First-principles data

Formula; Symmetry; Functional; Remark; Energy of formation [eV per atom]; lab value
LaAuZnGa2; I-4m2; DFT-r2SCAN; -; -0.7; -
GeAs2Te4; R-3m; DFT-r2SCAN; doubtful: it includes the strain energy of another functional's geometry; 0.0; -
ordered Ge0.4Si0.6; P63/mmc; PET-OMat-S (machine-learned potential); -; 0.4; -
Ba2Cu2In; Immm; DFT (LDA); doubtful: it includes the strain energy of another functional's geometry; -0.1; -
Cd3Al3SbAs2Se3; Cm; r2SCAN-L; -; -0.6; -
Sc2HfMn; P4/mmm; DFT-r2SCAN; doubtful: it relaxed to a cell whose proportions differ from the given one's by over 8%; 0.0; -
wurtzite-stannite CZTSe; -; LAK; doubtful: it includes the strain energy of another functional's geometry; -0.5; Cu2ZnSnSe4 (I-4): formation enthalpy -392 kJ/mol (calorimetry of direct synthesis from the elements)
MnPtBr6; R-3; r2SCAN+rVV10; doubtful: it includes the strain energy of another functional's geometry; -0.8; -